DFT results

Calculations on rhombohedral ordered Al0.5In0.5GaS3 in #146 (under +1.8% shear between [0001] and [1-100]) with PBE+D3(BJ) (remark: doubtful) yield a hole mass (harmonic mean over directions) of 0.643 m_e. With PBEsol+D3(BJ), we obtain for trigonal ordered Ga0.5Al0.5N in #156 a theoretical band gap of 2.93 eV. Calculations on MgZnSnO4 in Imma with SevenNet-0 (machine-learned potential) (remark: without LO-TO splitting) yield a highest zone-center phonon of 608 cm-1. Calculations on monoclinic Ti2PtNiSi4 (titanium platinum nickel silicide) in #6 with PET-OMat-S (machine-learned potential) (remark: without LO-TO splitting) yield a highest zone-center phonon of 384 cm-1. Calculations on tetragonal ordered In0.5Al0.5P in #115 (ε_biax = +0.8% in the (001) plane) with GFN1-xTB (tight binding) yield a volume of 23.9 Å³/atom. Calculations on orthorhombic Na2MgSiO4 in #20 with DFT-r2SCAN yield a volume of 12.7 Å³/atom. In experiments on Na2MgSiO4 (Pc), the volume is 12.65 Å³/atom (diffraction). Calculations on mixed-valence perovskite CsAuI3 (ε_biax = -1.2% in the (100) plane) with DFT-PBE yield a lattice constant c of 12.36 Å, a density of 5.340 g/cm³, a mean distance to the nearest neighbour of 2.977 Å, a shortest distance from I to its first shell of neighbours of 2.615 Å, a longest distance from I to its first shell of neighbours of 2.701 Å and a strain normal to the (100) plane of 0.961 %. Experimentally, unstrained CsAuI3 (tetragonal distorted perovskite, I4/mmm) has a = 8.285, c = 12.085 Å (single crystal, 298 K, single-crystal X-ray diffraction). With rSCAN, we obtain for a sheet of Sn3PbO4 (remark: doubtful) an ionization potential of 5.79 eV.